DFT results

## rhombohedral HgSnN2 (R3m), uniaxial strain ∥ [11-20]: -2.4%
DFT-PBEsol results
lattice parameter along the a axis: 3.585 angstrom
c: 17.75 angstrom
ρ: 8.930 g/cc
average distance from each atom to its closest neighbor: 2.097 angstrom
minimum distance from N to its nearest neighbors: 2.018 angstrom
distance from nitrogen to the furthest atom in its first coordination sphere: 2.360 angstrom

## paraelectric LN (R-3c)
DFT-PBEsol results
lattice parameter along the a axis: 5.184 angstrom
c: 13.64 angstrom
ρ: 4.642 g/cc
average distance from each atom to its closest neighbor: 1.972 angstrom
closest interatomic contact involving niobium: 1.979 angstrom
measured: a = 5.138, c = 13.499 Å (diffraction); LiNbO3 (R3c): density 4.65 g/cm³ (single crystal, 298 K)

## AgTaO3 (R-3c)
DFT-PBEsol results
lattice parameter along the a axis: 5.478 angstrom
c: 13.82 angstrom
ρ: 9.344 g/cc
average distance from each atom to its closest neighbor: 2.066 angstrom
minimum distance from Ta to its nearest neighbors: 1.992 angstrom
distance from tantalum to the furthest atom in its first coordination sphere: 1.992 angstrom
measured: AgTaO3 (perovskite type): density 9.244 g/cm³ (X-ray cell volume)

## YNbO4 (P-4m2)
DFT-PBE results
lattice parameter along the a axis: 3.592 angstrom
c: 5.450 angstrom
ρ: 5.806 g/cc
average distance from each atom to its closest neighbor: 2.097 angstrom
measured: YNbO4 (C2/c): density 5.52 g/cm³

## monoclinic cadmium metastannate (CdSnO3) (Cm), ε_biax = +2% in the (100) plane
DFT-PBE results
lattice parameter along the a axis: 13.42 angstrom
unit-cell parameter b: 3.337 angstrom
c: 6.912 angstrom
ρ: 6.810 g/cc
average distance from each atom to its closest neighbor: 2.130 angstrom
minimum distance from Cd to its nearest neighbors: 2.251 angstrom
measured: unstrained CdSnO3 (perovskite type, Pnma): density 7.615 g/cm³ (X-ray cell volume)

## orthorhombic Cd7S3Se2Te2 (Imm2), ε_biax = +0.5% in the (010) plane
DFT-PBE results
lattice parameter along the a axis: 4.409 angstrom
unit-cell parameter b: 30.66 angstrom
c: 6.204 angstrom
ρ: 5.132 g/cc
average distance from each atom to its closest neighbor: 2.643 angstrom
minimum distance from S to its nearest neighbors: 2.574 angstrom

## tetragonal MgTm2Ni2 (P4/mbm)
DFT-PBE results
lattice parameter along the a axis: 7.263 angstrom
c: 3.683 angstrom

## tetragonal PtCu3As2 (P-4m2)
DFT (LDA) results
lattice parameter along the a axis: 3.822 angstrom
c: 5.841 angstrom
ρ: 10.43 g/cc
average distance from each atom to its closest neighbor: 2.434 angstrom

## antiperovskite La3InN
DFT-PBEsol results
lattice parameter along the a axis: 5.064 angstrom
ρ: 6.977 g/cc
average distance from each atom to its closest neighbor: 2.742 angstrom
minimum distance from In to its nearest neighbors: 3.581 angstrom
distance from indium to the furthest atom in its first coordination sphere: 3.581 angstrom
measured: a = 5.128 Å (diffraction), density 6.821 g/cm³ (cubic, calculated from X-ray lattice parameter)

## orthorhombic ordered PbS0.25Se0.5Te0.25 (Pmm2), ε_biax = -1.5% in the (001) plane
rev-vdW-DF2 results
lattice parameter along the a axis: 4.330 angstrom
unit-cell parameter b: 12.48 angstrom
c: 4.360 angstrom
ρ: 8.078 g/cc
average distance from each atom to its closest neighbor: 2.988 angstrom
minimum distance from Pb to its nearest neighbors: 2.893 angstrom

## orthorhombic titanium monosilicide (TiSi) (Cmmm), ε_biax = -1.2% in the (100) plane
DFT-PBEsol results
lattice parameter along the a axis: 3.668 angstrom
unit-cell parameter b: 4.077 angstrom
c: 3.740 angstrom
ρ: 4.511 g/cc
average distance from each atom to its closest neighbor: 2.619 angstrom
minimum distance from Si to its nearest neighbors: 2.619 angstrom
measured: unstrained TiSi (orthorhombic, Pnma): density 4.34 g/cm³ (printed as specific gravity)

## monoclinic Na7Ni5AgO10 (Cm)
PBE+U results
lattice parameter along the a axis: 8.367 angstrom
unit-cell parameter b: 14.00 angstrom
c: 5.742 angstrom
lattice parameter β (conventional cell): 111.8 deg

## tetragonal ordered KTa0.5Nb0.5O3 (P4mm)
DFT-PBE results
lattice parameter along the a axis: 4.011 angstrom
c: 8.220 angstrom
ρ: 5.625 g/cc
average distance from each atom to its closest neighbor: 2.119 angstrom
minimum distance from O to its nearest neighbors: 1.877 angstrom
distance from oxygen to the furthest atom in its first coordination sphere: 2.011 angstrom

## monoclinic MnSbO3 (C2/m)
PBE+U results
lattice parameter along the a axis: 17.72 angstrom
unit-cell parameter b: 8.061 angstrom
c: 5.643 angstrom
lattice parameter β (conventional cell): 108.0 deg

## MgHgH3F (Amm2), at 4 GPa
DFT-PBEsol results
lattice parameter along the a axis: 3.033 angstrom
unit-cell parameter b: 6.283 angstrom
c: 6.897 angstrom
ρ: 6.239 g/cc
average distance from each atom to its closest neighbor: 1.860 angstrom
minimum distance from H to its nearest neighbors: 1.759 angstrom

## orthorhombic NbTi3O8 (Pmm2)
DFT (r2SCAN) results
lattice parameter along the a axis: 3.858 angstrom
unit-cell parameter b: 6.075 angstrom
c: 8.946 angstrom
ρ: 2.887 g/cc
average distance from each atom to its closest neighbor: 1.873 angstrom
minimum distance from O to its nearest neighbors: 1.794 angstrom

## hexagonal NbVS4 (P-6m2)
PBE+D3(BJ) results
lattice parameter along the a axis: 3.232 angstrom
c: 11.72 angstrom
ρ: 4.262 g/cc
average distance from each atom to its closest neighbor: 2.411 angstrom

## rhombohedral LiSbTe2 (R-3m)
DFT-PBE results
lattice parameter along the a axis: 4.341 angstrom
c: 21.14 angstrom
ρ: 5.541 g/cc
average distance from each atom to its closest neighbor: 3.048 angstrom
minimum distance from Sb to its nearest neighbors: 3.097 angstrom
distance from antimony to the furthest atom in its first coordination sphere: 3.097 angstrom

## triclinic NaBH8O7 (P-1), ε_biax = +1% in the (001) plane
PBE+D3(BJ) results
lattice parameter along the a axis: 6.680 angstrom
unit-cell parameter b: 7.051 angstrom
c: 7.199 angstrom
ρ: 1.780 g/cc
average distance from each atom to its closest neighbor: 1.153 angstrom
minimum distance from H to its nearest neighbors: 0.978 angstrom
measured: NaBH8O7 (P-1): a = 6.837 Å (single crystal, single-crystal X-ray diffraction, on the paper's own axes); unstrained NaBH8O7 (P-1): density 1.7 g/cm³

## CrFeCl4 (Cm), -2.4% biaxial strain in the (001) plane
rev-vdW-DF2 results
lattice parameter along the a axis: 6.142 angstrom
unit-cell parameter b: 3.375 angstrom
c: 11.80 angstrom
ρ: 3.393 g/cc
average distance from each atom to its closest neighbor: 2.403 angstrom
minimum distance from Fe to its nearest neighbors: 2.439 angstrom

## hexagonal Cr2Ru3Si (P63/mmc)
DFT-PBE results
lattice parameter along the a axis: 5.233 angstrom
c: 7.101 angstrom

## PtNi3Si4 (R3), -3% biaxial strain in the (0001) plane
DFT-PBEsol results
lattice parameter along the a axis: 6.307 angstrom
c: 8.244 angstrom
ρ: 8.481 g/cc
average distance from each atom to its closest neighbor: 2.366 angstrom
minimum distance from Pt to its nearest neighbors: 2.435 angstrom
distance from platinum to the furthest atom in its first coordination sphere: 2.834 angstrom

## orthorhombic SnPb3S4 (Cmmm), 2 GPa
DFT-PBEsol results
lattice parameter along the a axis: 8.208 angstrom
unit-cell parameter b: 11.60 angstrom
c: 4.102 angstrom
ρ: 7.385 g/cc
average distance from each atom to its closest neighbor: 2.883 angstrom
minimum distance from S to its nearest neighbors: 2.863 angstrom

## monoclinic ordered In0.5Al0.5Sb (Cm), uniaxial strain ∥ [010]: +1%
DFT-PBEsol results
lattice parameter along the a axis: 21.98 angstrom
unit-cell parameter b: 4.130 angstrom
c: 7.057 angstrom
ρ: 6.308 g/cc
average distance from each atom to its closest neighbor: 2.882 angstrom
minimum distance from Sb to its nearest neighbors: 2.823 angstrom

## orthorhombic Fe2PtB2 (Cmcm)
DFT-PBE results
lattice parameter along the a axis: 3.027 angstrom
unit-cell parameter b: 10.08 angstrom
c: 12.97 angstrom

## tetragonal AgCuVF6 (P42nm)
PBE+U results
lattice parameter along the a axis: 4.975 angstrom
c: 9.970 angstrom

## cubic Pr3Ni20Ge6 (Fm-3m)
DFT-PBE results
lattice parameter along the a axis: 11.74 angstrom

## rhombohedral IrCu (R-3m), CuPt-type starting geometry
DFT-PBEsol results
lattice parameter along the a axis: 2.662 angstrom
c: 12.69 angstrom
ρ: 16.37 g/cc
average distance from each atom to its closest neighbor: 2.614 angstrom
closest interatomic contact involving iridium: 2.614 angstrom

## rhombohedral PbSiGe2 (R3m)
DFT-PBE results
lattice parameter along the a axis: 4.227 angstrom
c: 21.12 angstrom
ρ: 5.802 g/cc
average distance from each atom to its closest neighbor: 2.517 angstrom
minimum distance from Ge to its nearest neighbors: 2.418 angstrom
distance from germanium to the furthest atom in its first coordination sphere: 2.778 angstrom

## tetragonal Co2HfSi2 (I4/mmm), ε_biax = -4.5% in the (001) plane
DFT-PBE results
lattice parameter along the a axis: 3.568 angstrom
c: 9.981 angstrom
ρ: 9.215 g/cc
average distance from each atom to its closest neighbor: 2.331 angstrom
minimum distance from Hf to its nearest neighbors: 2.784 angstrom
distance from hafnium to the furthest atom in its first coordination sphere: 3.067 angstrom

## tetragonal K3BiNb2O9 (P4mm)
DFT-PBE results
lattice parameter along the a axis: 4.101 angstrom
c: 12.34 angstrom
ρ: 5.250 g/cc
average distance from each atom to its closest neighbor: 2.187 angstrom
minimum distance from Nb to its nearest neighbors: 1.944 angstrom
distance from niobium to the furthest atom in its first coordination sphere: 2.051 angstrom

## orthorhombic ordered SnS0.5Se0.5 (Pmm2), uniaxial strain ∥ [010]: -0.5%
DFT-PBEsol results
lattice parameter along the a axis: 4.136 angstrom
unit-cell parameter b: 5.826 angstrom
c: 4.174 angstrom
ρ: 5.753 g/cc
average distance from each atom to its closest neighbor: 2.852 angstrom
minimum distance from S to its nearest neighbors: 2.795 angstrom